Computed values

According to GGA-PBE, NaZn4Bi2 [R-3m] has an average volume per atom of 22 Å3/atom.

At the PET-OMAD-S+D3(BJ) (machine-learned potential) level, WSSe [#160] shows an average volume per atom of 18 Å3/atom.

According to SevenNet-l3i5 (machine-learned potential), TlAg2AsO4 [I-42m] has an average volume per atom of 17 Å3/atom.

According to SCAN, TiNbGe4 [#22] (pressure: 10 GPa) has an average volume per atom of 15 Å3/atom.

According to LDA, PbO [Pmn21] has an average volume per atom of 18 Å3/atom. As measured, PbO (P4/nmm) has a volume of 19.67 Å³/atom (182 K, diffraction).

According to PBEsol+D3, Si2GeO6 [#21] has an average volume per atom of 14 Å3/atom.

At the MACE-MPA-0 (machine-learned potential) level, Co3NiSi8 [#65] (pressure: 10 GPa) shows an average volume per atom of 12 Å3/atom.

At the GGA-PBEsol level, HfSnS4 [#65] ((001) biaxial strain, ε = +1.5%) shows an average volume per atom of 23 Å3/atom.

At the GGA-PBE level, Mn [Fm-3m] (at 6 GPa) (remark: doubtful) shows an average volume per atom of 11 Å3/atom. In the lab, Mn (I-43m) at ambient pressure shows a volume of 12.21 Å³/atom (298 K, diffraction).

At the PET-OMat-S (machine-learned potential) level, Co2Ge (dicobalt germanide) [#62] ([100] axis strained uniaxially by -0.75%) shows an average volume per atom of 12 Å3/atom.

At the GGA-PBEsol level, RbLuAsI [#160] shows an average volume per atom of 33 Å3/atom.

According to GGA-PBE, ErDy2Co13B2 [#191] has an average volume per atom of 13 Å3/atom.

According to GGA-PBE, HfTiSi2O8 [#71] has an average volume per atom of 10 Å3/atom.

At the GGA-PBEsol level, Sn2HfTiO6 [#38] shows an average volume per atom of 13 Å3/atom.

At the GGA-PBE level, HfTaMoC3 [#12] shows an average volume per atom of 11 Å3/atom.

At the PET-MAD-S 1.6 (machine-learned potential) level, scheelite-type LuVO4 [I41/a] shows an average volume per atom of 11 Å3/atom. Measurements on LuVO4 (I41/amd) find a volume of 12.80 Å³/atom (298 K, diffraction).